Task: estimate the r²SCAN result for GdYAl2O6 (space group Pmn21).
Answer: computed direct band gap 5.00 eV

Experimentally, CuAlSe2 (I-42d) has a band gap of 2.67 eV (295 K).
Q: What does HSE06+D3 give for CuAu-ordered copper aluminium diselenide?
A: The computed E_g is 2.09 eV.

Q: What does r²SCAN give for 2H delafossite copper indium oxide?
A: The clamped-ion permittivity ε_∞ computed with the r2SCAN functional is 4.98.

Q: What does PBE give for Li4Pt3 (space group P6/mmm)?
A: The formation energy from the elements is -0.50 eV per atom.